Simulation summary

compound & symmetry & case & measured & method & remark & result \\
\hline
Co1 Pd3 & #129 & on the lattice of CoNi3 & unstrained Co1 Pd3 (phase not stated): ordered moment = 1.92 μB (for Co, neutron diffraction) & HSE & - & near-Fermi-level density of states (DOS, window half-width ≈ 0.2 eV) 0.514 states/eV per atom; spin polarization around the Fermi energy -57.52 %; max. atomic spin moment m$_{s}$ 2.112 Bohr magnetons \\
Al4 S1 Sb4 Zn1 & #160 & - & - & SevenNet-0 (machine-learned potential) & - & Hill shear modulus 17.54 GPa; E$_{Hill}$ 46.91 GPa; second-order elastic constant C$_{11}$ 73.44 GPa; second-order elastic constant C$_{12}$ 37.88 GPa; second-order elastic constant C$_{13}$ 33.01 GPa; second-order elastic constant C$_{33}$ 77.20 GPa \\
Al2 P6 Sc1 & #191 & - & - & r²SCAN & - & optical reflectance for 589 nm light 53.68 %; n(589 nm) 3.947; 589 nm extinction coefficient 3.100; n(193 nm) 1.123; 193 nm extinction coefficient 2.345 \\
B20 manganese monosilicide & - & at 15 GPa & MnSi (cubic B20, P213) at ambient pressure: saturation moment per atom = 0.2 μB (single crystal, SQUID magnetometry) & GGA-PBEsol & - & magnetization M 0.38 μB per atom \\
Ir7 Ni5 & #25 & on the lattice of Co7Ni5 & - & N12 & - & near-Fermi-level density of states (DOS, window half-width ≈ 0.4 eV) 1.105 states/eV per atom \\
triclinic silver dimolybdate & - & - & a = 6.095, b = 7.501, c = 7.681 Å (single crystal, single-crystal XRD, on the paper's own axes) & HSE & - & lattice parameter a 6.042 angstrom; b-axis length 7.673 angstrom; c-axis length 7.701 angstrom; theoretical density 5.487 g/cm^3; mean nearest-neighbour (NN) spacing 1.862 angstrom; shortest O nearest-neighbour distance 1.695 angstrom \\
TaRhAu & I4mm & -1.2% biaxial strain in the (001) plane & - & r²SCAN & - & optical reflectance for 589 nm light 45.97 %; n(589 nm) 4.436; 589 nm extinction coefficient 1.813; n(193 nm) 1.568; 193 nm extinction coefficient 2.291 \\
Al1 Ir2 V1 & #225 & on the lattice of Mn2VAl & - & GGA-PBEsol & - & mean nearest-neighbour (NN) spacing 2.485 angstrom; average nearest-neighbor distance at the 8-coordinate Ir site 2.485 angstrom \\
Al5 Ni1 Ti1 W1 & #3 & +3% uniaxial strain along [010] & - & GGA-PBEsol & - & near-Fermi-level density of states (DOS, window half-width ≈ 0.2 eV) 0.636 states/eV per atom; strain energy 10.57 meV/atom; uniaxial stress (tension positive) 7.612 GPa \\
Al2 B2 Ga1 P5 & #160 & on the lattice of GaAl2B2As5 & - & GW (G₀W₀@r2SCAN) & - & photon energy at which the absorption coefficient reaches 10 μm⁻¹ 3.184 eV; optical reflectance for 589 nm light 27.54 %; n(589 nm) 3.208; 589 nm extinction coefficient 0.021; n(193 nm) 2.027; 193 nm extinction coefficient 3.150 \\
C1 Fe2 Ru1 Zn1 & #123 & +1.2% uniaxial strain along [001] & - & r²SCAN & - & magnetization M 0.93 μB per atom \\
Fe4 Mn1 V1 & #216 & on the lattice of VMoFe4 & - & SCAN & doubtful & near-Fermi-level density of states (DOS, window half-width ≈ 0.2 eV) 0.505 states/eV per atom; spin polarization around the Fermi energy -47.06 %; max. atomic spin moment m$_{s}$ 3.756 Bohr magnetons \\
C2 Fe1 Mg1 O6 & #148 & - & - & BLYP & - & atomic volume 10.0 Å³/atom \\
Mo5 Ta2 & #12 & - & - & EAM (force field) & - & Hill shear modulus 104.3 GPa; E$_{Hill}$ 273.6 GPa; Poisson's ratio (Voigt–Reuss–Hill average) 0.311; longitudinal wave velocity of the polycrystalline aggregate 5.557 km/s; v$_{t}$ (polycrystal) 2.909 km/s; Debye temperature from elastic wave velocities 382.9 K \\
CuAu-ordered CuInS2 & P-4m2 & - & CuInS2 (I-42d): formation enthalpy = -222 kJ/mol (give or take 0.034, from 902 to 1,110 K, by Knudsen-cell mass spectrometry) & RPA@r2SCAN & - & formation energy from the elements -0.71 eV atom⁻¹ \\
F6 Hg1 Ir1 & #148 & - & - & SevenNet-0 (machine-learned potential) & - & atomic volume 15.2 Å³/atom \\
Cd3HgSe4 & Pm & -2.4% biaxial strain in the (100) plane & - & PBE0 & - & theoretical energy gap 1.72 eV \\
Sr$_{2}$IrO$_{4}$ (distrontium iridium tetroxide) & #123 & -3% biaxial strain in the (100) plane, other dimensions held & unstrained Sr2IrO4 (I41/acd): ordered moment = 0.3 μB (for Ir) & GGA-PBEsol & - & max. atomic spin moment m$_{s}$ 0.000 Bohr magnetons; strain energy 48.01 meV/atom; avg. in-plane stress (+ = tension) -6.606 GPa \\
Hf8In & I4/mmm & - & - & r²SCAN & - & theoretical density 12.90 g/cm^3; mean nearest-neighbour (NN) spacing 3.100 angstrom; lattice parameter a 9.568 angstrom; c-axis length 4.340 angstrom; average nearest-neighbor distance at the 12-coordinate Hf site 3.147 angstrom \\
S3 Se1 Sn1 W1 & #6 & - & - & rev-vdW-DF2 & - & formation energy from the elements -0.48 eV atom⁻¹ \\
SnTe (tin telluride) & #194 & started as NiAs type & SnTe (Fm-3m): density = 6.45 g/cm³ (298 K) & r²SCAN & - & lattice parameter a 4.399 angstrom; c-axis length 7.869 angstrom; theoretical density 6.203 g/cm^3; mean nearest-neighbour (NN) spacing 3.212 angstrom; minimum distance from Sn to any other atom 3.212 angstrom \\
Ag8 Ni1 & #139 & +2.25% shear strain between [001] and [100] & - & PET-OMat-S (machine-learned potential) & - & strain energy 1.036 meV/atom; τ$_{shear}$ 0.877 GPa \\
Cu1 Ni2 Sn1 & #38 & - & - & SOGGA & - & optical reflectance for 589 nm light 51.91 %; n(589 nm) 2.304; 589 nm extinction coefficient 2.872; n(193 nm) 1.601; 193 nm extinction coefficient 2.163 \\
Li8 Pd1 & #139 & - & - & MACE-MPA-0 (machine-learned potential) & - & atomic volume 17.4 Å³/atom \\